Calculated properties

We ran QSGW on Ge$_2$Na$_2$Se$_6$Zn [I4/mcm] (on the r2SCAN+rVV10 structure) and found that its theoretical minimum direct energy gap is 3.52 eV.

We ran B3LYP on scheelite-type MoO$_4$Sr [I4$_1$/a] (on the r2SCAN structure) and found that its theoretical minimum direct energy gap is 5.56 eV.

When B1 IRb (on the r2SCAN+rVV10 structure) is calculated with an optimally tuned hybrid with spin-orbit coupling, the theoretical minimum direct energy gap is 6.60 eV. Experimentally, it has a band gap of 6.1 eV (rocksalt).

When CdI$_6$Tl$_4$ [P4/mnc] is calculated with HSE06, corrected for spin-orbit coupling, the theoretical minimum direct energy gap is 2.49 eV. When it is measured, the band gap is 2.8 eV (direct).